Computed values

compound	symmetry	system	method	remark	calculated band gap [eV]	expt.
orthorhombic La3Pt2Ge2	Immm	on the lattice of La3Ni2Ge2	HSE06	-	0.00	-
monoclinic TiGeO4	P21/c	-	SCAN	-	1.90	-
cubic LuMn4Cu3O12	Im-3	-	HSE06	doubtful	0.00	-
orthorhombic BaZr4O9	Pmmn	-	PBEsol	-	4.42	-
orthorhombic Ge5S3Te2	Immm	-	HSE06	-	0.16	-
tetragonal Al2GeSe	I-42d	-1.6% biaxial strain in the (001) plane	DD-r2SCANH	-	1.80	-
tetragonal RuS2	P42/mnm	-	OFR2	-	0.00	RuS2 (Pa-3): band gap = 1.3 eV (indirect)
monoclinic C8H18As2O4	C2/m	-	HSE06+D3	-	5.60	-
trigonal NbWZr2S8	P3m1	at 1.5 GPa	SCAN+rVV10	-	0.00	-
InTe	Pm-3m	-	GW (G₀W₀@PBEsol)	-	0.00	InTe (I4/mcm): band gap = 0.22 eV (polycrystal, optical absorption)
cubic Ba2UZnO6	Fm-3m	+4.5% biaxial strain in the (001) plane, other dimensions held	PBEsol+SOC	-	1.49	-
Li12As2BiP	Imm2	-3.6% uniaxial strain along [010], other dimensions held	r2SCAN+D4	-	0.73	-
monoclinic Ba2BiTaO6	-	-	AM05	-	2.38	Ba2BiTaO6 (R-3): band gap = 3.2 eV (film, 40 nm, optical absorption)
InSiTe3	-	sheet	evGW0@r2SCAN	-	2.08	-
HfW3C2N2	R-3m	-	LDA	-	0.00	-
TiAg2Al	Fm-3m	-	HISS	-	0.00	-
Ge4SeTe3	Pmc21	+1.5% biaxial strain in the (001) plane	HSE03	-	0.71	-
tetragonal NbCo2Fe	P4/mmm	-	rVV10	not the ground state	0.00	-
tetragonal Mg4Bi2N	I4/mmm	-	PBEsol+D3(BJ)	-	0.00	-
beta-quartz GeO2	P6222	-	r2SCAN	-	4.03	GeO2 (amorphous): optical gap = 5.63 eV
rhombohedral K3Ag3SbAs	R3m	at 1.5 GPa	GW (G₀W₀@HSE06)	-	1.86	-
Hf2Co	I4/mcm	on the lattice of Ta2Co	HSE12+SOC	-	0.00	unstrained Hf2Co (E9_3, Fd-3m): band gap = 0 eV (a metal, no gap)
trigonal SnSTe	P3m1	-	HSE06+D3(BJ)	-	0.00	-
C18H8B2N4O4	P-1	at 2 GPa	rVV10	-	0.33	-